DFT results

[r2SCAN] AlB3Sb2As2 (space group Cm): volume per atom = 18 Å³ per atom
[r2SCAN] titanium tin carbide Ti₃SnC (space group No. 221): volume per atom = 15 Å³ per atom
[HSE06] Ti₄PtLi intermetallic (space group No. 123) (remark: doubtful: it relaxed to a cell whose proportions differ from the given one's by over 8%): volume per atom = 17 Å³ per atom
[HSE06] Ca2Pd3In (space group R-3m): volume per atom = 21 Å³ per atom
[PBEsol] CsBe₂BO₃F₂ (space group No. 155): volume per atom = 14 Å³ per atom [experiment: volume = 13.58 Å³/atom (293 K, diffraction)]
[r2SCAN] orthorhombic Cu₂GeSe₃: volume per atom = 22 Å³ per atom [experiment: Cu2GeSe3 (Cc): volume = 21.48 Å³/atom (293 K, diffraction)]
[PBEsol+D3] ordered Mg₀.₈₇₅Zn₀.₁₂₅ (space group No. 225): volume per atom = 21 Å³ per atom
[rVV10] O1-NiO2 (space group P-3m1) (remark: doubtful: it relaxed to a cell whose proportions differ from the given one's by over 8%): volume per atom = 10 Å³ per atom